Calculated properties

HSE06 predicts that Ag_Au× in AuAgS₄ (space group #13) (supercell size: 24 atoms) (remark: doubtful) has a calculated widest band gap in the vicinity of the Fermi level of 0.473 eV. HSE06+D3(BJ) predicts that Hf2ZrS4Se2 (space group P3m1) has a calculated widest band gap in the vicinity of the Fermi level of 1.129 eV and a calculated ε(lowest unoccupied) − ε(highest occupied) of 1.129 eV. HSE06 gives V_Nb× (5-fold site) in ScAlNb₂O₈ (space group #8) (supercell size: 36 atoms) (remark: doubtful) a calculated widest band gap in the vicinity of the Fermi level of 2.205 eV. SCAN+rVV10 gives V_O× in K₂NaCoN₆O₁₂ (space group #202) (supercell size: 44 atoms) a calculated widest band gap in the vicinity of the Fermi level of 1.381 eV and a calculated ε(lowest unoccupied) − ε(highest occupied) of 1.381 eV. HSE06 predicts that Pb₄SnSeTe₄ (space group #166) has a calculated widest band gap in the vicinity of the Fermi level of 0.807 eV and a calculated ε(lowest unoccupied) − ε(highest occupied) of 0.807 eV. LC-ωPBE predicts that Br_S (site 2 of 3) in V₅S₈ (space group #12) (sublattice concentration 1/16) has a calculated widest band gap in the vicinity of the Fermi level of 5.208 eV, a calculated ε(lowest unoccupied) − ε(highest occupied) of 5.208 eV, a net spin magnetisation per cell of 19 Bohr magnetons and a largest local magnetic moment (spin contribution) of 1.923 Bohr magnetons. HSE06 gives C substituting for Se in rock-salt MgSe (space group Fm-3m) (1 in 27) (remark: doubtful) a calculated widest band gap in the vicinity of the Fermi level of 1.083 eV and a calculated ε(lowest unoccupied) − ε(highest occupied) of 1.083 eV. Experimentally, undoped MgSe (zincblende, F-43m) has a band gap of 4.0 eV. HSEsol predicts that Y_Ag in chalcopyrite AgAlS₂ (space group #122) (sublattice concentration 1/10) (remark: doubtful: the moment doesn't fit the electron count, so bands are partly filled on this k-mesh) has a calculated widest band gap in the vicinity of the Fermi level of 2.809 eV, a calculated ε(lowest unoccupied) − ε(highest occupied) of 0.000 eV, a net spin magnetisation per cell of 1.5 Bohr magnetons and a largest local magnetic moment (spin contribution) of 0.442 Bohr magnetons. When undoped AgAlS2 (I-42d) is measured, the band gap is 3.19 eV (single crystal, 300 K, thermoreflectance). HSE06 predicts that a neutral Br vacancy (6-fold site) in Na3Tl2Br5 (space group C2/m) (30-atom cell) has a calculated widest band gap in the vicinity of the Fermi level of 2.750 eV, a calculated ε(lowest unoccupied) − ε(highest occupied) of 0.448 eV, a net spin magnetisation per cell of 1 Bohr magnetons and a largest local magnetic moment (spin contribution) of 0.131 Bohr magnetons. DD-PBE0 gives Os substituting for Fe (site 2 of 2) in FeSi2 (space group Cmce) (1 in 8) a calculated widest band gap in the vicinity of the Fermi level of 0.868 eV and a calculated ε(lowest unoccupied) − ε(highest occupied) of 0.868 eV. As measured, undoped FeSi2 (β, Cmce) has a band gap of 0.85 eV (direct). PBEsol predicts that V_In× (3-fold site) in InAlO₃ (space group #146) (supercell size: 40 atoms) has a calculated widest band gap in the vicinity of the Fermi level of 2.376 eV and a calculated ε(lowest unoccupied) − ε(highest occupied) of 0.041 eV. SCAN+rVV10 predicts that AgC4NH3I (space group P-1) has a calculated widest band gap in the vicinity of the Fermi level of 1.793 eV and a calculated ε(lowest unoccupied) − ε(highest occupied) of 1.793 eV. In experiments on AgC4NH3I (P-1), the optical gap is 2.92 eV (powder, diffuse reflectance). HSE06 gives Ge substituting for Sb in BaSb2B2O7 (space group R32) (1 in 8) (remark: doubtful) a calculated widest band gap in the vicinity of the Fermi level of 2.002 eV. HSE06 gives NaAgF₆ (space group #148) a calculated widest band gap in the vicinity of the Fermi level of 3.539 eV and a calculated ε(lowest unoccupied) − ε(highest occupied) of 3.539 eV. r²SCAN predicts that Al_Cd in CdZn₂Se₃ (space group #119) (sublattice concentration 1/5) has a calculated widest band gap in the vicinity of the Fermi level of 1.528 eV and a calculated ε(lowest unoccupied) − ε(highest occupied) of 0.000 eV. HSE06 predicts that V_Zn× (site 4 of 5) in MgZn₇SSe₇ (space group #8) (supercell size: 32 atoms) (remark: doubtful: a hybrid seldom loses a moment, so this one has probably kept a false state from its start) has a calculated widest band gap in the vicinity of the Fermi level of 2.538 eV, a calculated ε(lowest unoccupied) − ε(highest occupied) of 0.000 eV, a net spin magnetisation per cell of 0.000 Bohr magnetons and a largest local magnetic moment (spin contribution) of 0.000 Bohr magnetons.